[BEEF-vdW] Ni3Cu4 [I4/mmm], neutral Ni vacancy (next to 4 Cu and 8 Ni), 35-atom cell (remark: doubtful): near-EF spin polarization = -24.57 %, total magnetic moment per cell = 3.681 μ_B
[r²SCAN] tetragonal Fe₅Co₃Pt₂(110) surface [P4/mmm, #123], thickness t = 7.7 Å (remark: doubtful): near-EF spin polarization = -48.22 %
[r2SCAN+rVV10] tetragonal MoIr₂Co(100) surface [I4/mmm, #139], thickness t = 3.8 Å (remark: doubtful): near-EF spin polarization = 18.35 %
[OFR2] monoclinic FeCoAs₄ [P2/m, #10]: near-EF spin polarization = 5.87 %, maximum local spin moment = 0.490 μ_B
[r²SCAN] ErIr2Si2 [I4/mmm]: near-EF spin polarization = -55.08 %, maximum local spin moment = 2.841 μ_B [lab value: ordered moment = 8.76 μB (for Er, neutron diffraction and Mössbauer study)]
[r²SCAN] YV2Pd9 [P4/mmm], neutral Y-on-V antisite, 24-atom cell (remark: doubtful): near-EF spin polarization = 38.35 %, total magnetic moment per cell = 2.972 μ_B
[LDA] tetragonal Ag₂MnAlS₄ [I4̄, #82], neutral silver vacancy (V_Ag) (site 1 of 2), 32-atom host supercell: near-EF spin polarization = 92.29 %, total magnetic moment per cell = 15 μ_B, maximum local spin moment = 4.164 μ_B
[HSE06] orthorhombic SrCuO₂, molybdenum dopant on a copper site (Mo_Cu), 1/8 substitution (remark: doubtful: the run may have ended in a false, metastable or unconverged electronic or spin state): near-EF spin polarization = -2.59 %, total magnetic moment per cell = 0.503 μ_B
[PBEsol] Fe3CoAl4 [P4/mmm] (remark: doubtful): near-EF spin polarization = -51.00 %
[LDA] hexagonal FeCo₇(112̄0) surface [P6̄m2, #187], thickness t = 6.1 Å: near-EF spin polarization = -73.15 %, maximum local spin moment = 2.873 μ_B
[PBEsol] monoclinic FeCr₂Se₄(110) surface [C2/m, #12], thickness t = 13.6 Å: near-EF spin polarization = 18.45 %, maximum local spin moment = 2.794 μ_B
[PBEsol] Ba3CaRu2O9 [P-3m1], Fe substituting for Ru, 25% Fe (remark: doubtful: a missing or small moment may come from starting with too little spin, or none): near-EF spin polarization = -2.36 %
[rVV10] 4H(b)-tantalum(IV) selenide, vanadium dopant on a tantalum site (site 2 of 2), 25% V substitution (remark: doubtful): near-EF spin polarization = -8.44 %, total magnetic moment per cell = 0.849 μ_B
[r²SCAN] K2VBr6 [Fm-3m], neutral K vacancy, 36-atom cell: near-EF spin polarization = 81.30 %, total magnetic moment per cell = 3 μ_B, maximum local spin moment = 0.965 μ_B
[PBEsol] cubic MnFeAs(110) surface [F4̄3m, #216], thickness t = 3.8 Å (remark: doubtful: the average over energy may be far from the value at the Fermi level itself, and can even change the other way): near-EF spin polarization = 40.90 %
[HSE06] tetragonal Ti₅NiGa₄(110) surface [P4/mmm, #123], thickness t = 3.9 Å: near-EF spin polarization = 28.94 %, maximum local spin moment = 0.983 μ_B
[HSE12] Co2Hf3Ge4 [C2/m], Ga substituting for Ge (3-fold site), 1 in 16: near-EF spin polarization = 10.02 %, maximum local spin moment = 1.746 μ_B
[rVV10] rhombohedral VSb₃Se₈ [R3̄m, #166], isolated sheet, layer count 1 (remark: doubtful): near-EF spin polarization = 34.00 %
[r²SCAN] tetragonal Fe₂CoPd₉ [P4/mmm, #123], gold dopant on a palladium site (Au_Pd) (site 1 of 4), 1/36 substitution: near-EF spin polarization = -45.19 %, total magnetic moment per cell = 47.33 μ_B, maximum local spin moment = 3.582 μ_B
[PBEsol] CoAuCuSn3 [P-3m1], Fe substituting for Cu, 1 in 6 (remark: doubtful): near-EF spin polarization = -5.25 %, total magnetic moment per cell = 2.097 μ_B
[rVV10] MnFeBr4 [R-3m], neutral Br vacancy (next to 3 Fe), 24-atom cell: near-EF spin polarization = -98.97 %, total magnetic moment per cell = 35 μ_B, maximum local spin moment = 4.508 μ_B
[r²SCAN] MnAu8Cu2, (110) film, about 8 Å thick (on the ordered crystal's own axes), with Hg for the outermost Au (remark: doubtful): near-EF spin polarization = 16.56 %
[r²SCAN] hexagonal Zr₃Co₂Ga₄ [P6̄, #174], neutral cobalt on the gallium site (Co_Ga) (12-fold site), 27-atom host supercell (remark: doubtful): near-EF spin polarization = -8.92 %, total magnetic moment per cell = 2.783 μ_B, maximum local spin moment = 1.943 μ_B
[r2SCAN+rVV10] NiAs-type titanium(II) selenide, chromium dopant on a titanium site (Cr_Ti), 1/18 substitution: near-EF spin polarization = 2.48 %, total magnetic moment per cell = 1.012 μ_B, maximum local spin moment = 3.744 μ_B
[r²SCAN] rhombohedral ScV₂AlO₆ [R3, #146], neutral hydrogen at an interstitial site (Hᵢ), 40-atom host supercell: near-EF spin polarization = 100 %, total magnetic moment per cell = 17 μ_B, maximum local spin moment = 1.827 μ_B
[r²SCAN] ScAl2Si2 [P-3m1], Mn substituting for Sc, 16.7% Mn: near-EF spin polarization = -6.11 %, total magnetic moment per cell = 4.263 μ_B, maximum local spin moment = 4.047 μ_B
[r²SCAN] tetragonal KTiF₂Cl₂ [P4/mmm, #123]: near-EF spin polarization = 99.50 %, maximum local spin moment = 0.769 μ_B
[MS-B86bl] monoclinic SnTaVS₆ [Cm, #8], isolated sheet, 2-layer slab: near-EF spin polarization = 84.48 %, maximum local spin moment = 1.653 μ_B
[PBEsol] tetragonal BaMnPF [P4/nmm, #129] (remark: doubtful: the average over energy may be far from the value at the Fermi level itself, and can even change the other way): near-EF spin polarization = -60.32 %
[PBEsol] rhombohedral La₂CoNiO₆(112̄0) surface [R3̄, #148], thickness t = 10.9 Å (remark: doubtful): near-EF spin polarization = -61.62 %
[PBEsol] Ti₆NiAs₂, (101̄0)-oriented film, ~12 Å thick, indexed on the ordered crystal's axes, outermost Ti replaced by Hf: near-EF spin polarization = -6.41 %, maximum local spin moment = 0.169 μ_B
[r²SCAN] Heusler Co₂FeSi, indium dopant on an iron site (In_Fe), 1/8 substitution (remark: doubtful): near-EF spin polarization = 32.16 %